Calculated properties

hexagonal In2CdSiO6 (P-6m2)
functional: MACE-MPA-0 (machine-learned potential)
lowest optical phonon frequency at Γ (imaginary shown as negative): -174.2 cm^-1

tetragonal Ti2HfN3 (I4/mmm)
functional: PBEsol
near-Fermi-level density of states (DOS, window half-width ≈ 0.2 eV): 0.360 states/eV per atom

wurtzite aluminum antimonide, under uniaxial strain of -1.5% in the [0001] direction
functional: revPBE+D3(BJ)
volume: 28 Å^3/atom
experimental value: unstrained AlSb (F-43m): volume 28.86 Å³/atom (diffraction)

rhombohedral ZnSnS2 (R3m)
functional: rev-vdW-DF2
reciprocal of the direction-averaged inverse hole effective mass: 0.553 mₑ
Voigt–Reuss–Hill shear modulus: 15.10 GPa
Hill-averaged Young's modulus: 38.27 GPa
elastic modulus C11: 81.46 GPa
elastic modulus C12: 28.64 GPa

tetragonal MnGe3Se3Te (P4/mmm)
functional: PBEsol
remark: not the ground state
volume: 22 Å^3/atom

trigonal Mo2WNbSe8 (P3m1), external pressure of 6 GPa
functional: GFN1-xTB (tight binding)
volume: 17 Å^3/atom

WNbCo6 (P4/mmm), +3.6% biaxial strain in the (001) plane, other dimensions held
functional: LDA
near-Fermi-level density of states (DOS, window half-width ≈ 0.2 eV): 1.122 states/eV per atom

cubic rubidium fluoride (RbF) (Pm-3m)
functional: PBE
volume: 21 Å^3/atom
experimental value: RbF (Fm-3m): volume 22.43 Å³/atom (diffraction)

InAlO3 (R3c), +1.5% biaxial strain in the (0001) plane
functional: SevenNet-0 (machine-learned potential)
volume: 11 Å^3/atom

cubic AlNi2W (Fm-3m), external pressure of 4 GPa
functional: AM05
calculated bandgap: 0.0 eV

monoclinic ordered Hf0.5Ti0.5O2 (P2_1)
functional: PBEsol
lattice constant a: 4.935 Å
cell length b: 5.026 Å
lattice parameter c: 5.106 Å
theoretical density: 7.721 g/cm^3
nearest-neighbor distance averaged over all atoms: 1.985 Å
conventional unit cell angle β: 99.58 deg
experimental value: Hf0.5Ti0.5O2 (Pbcn): density 7.21 g/cm³

trigonal GeTa4C4Sn (P3m1), [11-20], [1-100] shear strain component = +2.25%
functional: rev-vdW-DF2
near-Fermi-level density of states (DOS, window half-width ≈ 0.2 eV): 0.307 states/eV per atom

HgZn5Te6 (Cm), -1% biaxial strain in the (100) plane
functional: PBEsol
reciprocal of the direction-averaged inverse hole effective mass: 0.159 mₑ
elastic strain energy: 1.935 meV/atom
average in-plane stress (tensile positive): -1.014 GPa

orthorhombic antimony trifluoride (SbF3) (Pnma)
functional: PBEsol
theoretical density: 4.868 g/cm^3
nearest-neighbor distance averaged over all atoms: 2.011 Å
lattice constant a: 7.820 Å
cell length b: 7.265 Å
lattice parameter c: 4.294 Å
average nearest-neighbor distance at the 9-coordinate Sb site: 2.572 Å
experimental value: SbF3 (orthorhombic, Ama2): density 4.38 g/cm³ (298 K)

Ag9InSn2 (P2)
functional: PBEsol
ΔE_f: 0.0 eV atom⁻¹

monoclinic GaInSc2S6 (Cm), (001)-plane biaxial strain: +2%, cell clamped out of plane
functional: PBEsol
nearest-neighbor distance averaged over all atoms: 2.405 Å
shortest In–neighbor distance in the first coordination shell: 2.449 Å
d_max from In to its first coordination shell: 2.839 Å